Within optB88-vdW, Ru7Co (Fm-3m) (+1.6% biaxial strain in the (001) plane) is found to have a DOS within ~0.2 eV of EF of 1.099 states/eV per atom.
the Nb-Ni compound NbNi₃ (R3̄m) was studied in LAK, where its DOS within ~0.4 eV of EF equals 0.733 states/eV per atom.
the Au-Ni compound Au₄Ni (I4/mmm) was studied in LDA, where its atomic volume equals 15.2 Å3/atom.
Within AM05, the Nb-Mn-Ga compound NbMn₂Ga (Fm3̄m) (spins antiparallel between neighbouring (110) planes) is found to have a magnetization M of 0.00 Bohr magnetons per atom.
Within HSE06, AlB4NSb4 (R3m) (at 5 GPa) is found to have an atomic volume of 16.8 Å3/atom.
the Ir-Ga compound IrGa (Pnma) was studied in SOGGA (remark: doubtful: it relaxed to a cell whose proportions differ from the given one's by over 8%), where its atomic volume equals 14.5 Å3/atom. Experiment gives IrGa (Pm-3m) a volume of 13.55 Å³/atom (diffraction).
Within HSE06, U₄Te₃O₄ (I4/mmm) ([001] axis strained uniaxially by +1.5%) is found to have a highest spin moment of any atom of 1.939 μ_B.
Within GFN1-xTB (tight binding), ZrSi₃C₄ (Amm2) is found to have a lowest zone-centre optic mode frequency (negative when imaginary) of 115.4 cm⁻¹.
the zirconium niobium platinum sulfide Zr₂NbPtS₈ (Imm2) was studied in HSE06+D3(BJ), where its formation enthalpy equals -1.15 eV/atom.
Within PET-MAD-S 1.6 (machine-learned potential), MgCdSTe (R3m) is found to have a B0 of 45 GPa.
CAtN (R3m) (at the lattice parameters of CIN) was studied in HISS+SOC, where its calculated smallest direct gap equals 4.675 eV and its hole effective mass mh* harmonically averaged over directions equals 0.781 m₀.
the iron indium silicide Fe₂InSi (P4/mmm) was studied in MS-B86bl, where its calculated E_gap equals 0.00 eV.